{"formula": "tetragonal LaAuTe", "sg": "#129", "xc": "r²SCAN+rVV10", "average volume per atom [A^3/atom]": 29}
{"formula": "orthorhombic ScAuAl2", "sg": "#63", "xc": "r2SCAN meta-GGA", "average volume per atom [A^3/atom]": 18}
{"formula": "tetragonal W6MoCr", "sg": "#123", "xc": "r2SCAN meta-GGA", "average volume per atom [A^3/atom]": 15}
{"formula": "tetragonal MnCoGa2", "sg": "#123", "xc": "r2SCAN meta-GGA", "average volume per atom [A^3/atom]": 13, "observed": "MnCoGa2 (Fm-3m): volume 12.47 Å³/atom (diffraction)"}